DFT results

| Formula | Symmetry | Case | observed | Method | Remark | Result |
|---|---|---|---|---|---|---|
| rock-salt indium antimonide | - | +1% (001) biaxial strain | unstrained InSb (F-43m): volume = 33.85 Å³/atom (diffraction) | r²SCAN | - | mean atomic volume 28.6 A^3/atom |
| BaPbZr2O6 (barium lead zirconium oxide) | Pmm2, orthorhombic | [001] axis strained uniaxially by +1.5% | - | vdW-DF | - | strain-induced change in total energy 1.332 meV atom⁻¹; uniaxial normal stress (compression negative) 1.679 GPa |
| copper thiophosphate | Pmn2_1, orthorhombic | - | - | HSE | - | theoretical band-gap energy 2.14 eV |
| copper cobalt tin sulfide | Fmm2, orthorhombic | - | - | GGA-PBE | - | net magnetic moment μ 0.00 Bohr magnetons per atom |
| ScInBi2O6 (scandium indium bismuth oxide) | R3, rhombohedral | +2.25% shear, axes [0001] and [11-20] | - | GGA-PBE | - | theoretical min. direct gap 3.185 eV |
| platinum dibismuthide | P31m, trigonal | -1.2% (0001) biaxial strain | unstrained PtBi2 (Pa-3): volume = 25.08 Å³/atom (diffraction) | GGA-PBE | - | mean atomic volume 26.9 A^3/atom |
| Cr4C3N | Pm-3m | - | - | GGA-PBEsol | not the ground state | calculated density 6.456 g/cm3; average nearest-neighbour interatomic distance 2.024 Å; unit cell dimension a 4.049 Å; average distance from the Cr site to its 6 nearest neighbors 2.024 Å |
| NbSiC2 | P3m1 | - | - | GGA-PBE | - | ΔH_f 0.03 eV atom⁻¹ |
| Ru-Ir-Ni compound Ru2IrNi | P2/m, monoclinic | pressurized to 5 GPa | - | r²SCAN | - | mean atomic volume 12.9 A^3/atom |
| Ga2AlAs3 (gallium aluminum arsenide) | P3m1, trigonal | - | - | GGA-PBE | - | mean atomic volume 23.8 A^3/atom |
| lead indium niobate | Amm2, orthorhombic | (100) in-plane biaxial strain of +2%, no out-of-plane cell relaxation | - | GGA-PBE | - | electron effective mass 0.77 m₀ |
| NaAsTe2 | P4/mbm, tetragonal | - | - | DFT-LDA | - | theoretical band-gap energy 0.00 eV |